Computed values

| formula | symmetry | system | method | remark | calculated smallest direct gap [eV] | observed |
|---|---|---|---|---|---|---|
| BAs | P63/mmc | +1.5% uniaxial strain along [11-20] | vdW-DF | - | 0.392 | unstrained BAs (F-43m): smallest direct gap 4.12 eV (298 K, ellipsometry) |
| Hg$_{4}$Zn$_{4}$S$_{5}$Se$_{3}$ | Cm, no. 8 | - | r2SCAN | - | 0.661 | - |
| HfZr$_{2}$TiSe$_{8}$ | P$\bar{4}$m2, no. 115 | - | PBEsol | doubtful: the gap is so narrow that the bands may be crossed or inverted | 0.081 | - |
| Pb$_{2}$ZrTiO$_{6}$ | P4mm, no. 99 | - | LDA | - | 2.808 | - |
| 2H-MoTe$_{2}$ | - | under biaxial strain of -1% in the (0001) plane | HSE06@PBE | - | 1.618 | unstrained MoTe2 (P63/mmc): smallest direct gap 1.03 eV (room-temperature photoluminescence) |
| MoSe$_{3}$ | P2$_{1}$/m, no. 11 | - | PBE | doubtful: the gap is so narrow that the bands may be crossed or inverted | 0.164 | - |
| Mg2SO | P4/mmm | -1% biaxial strain in the (001) plane | BLYP | - | 3.036 | - |
| Rb$_{6}$BiAs | P4/mmm, no. 123 | at a pressure of 6 GPa | HSE06+D3(BJ) | - | 1.617 | - |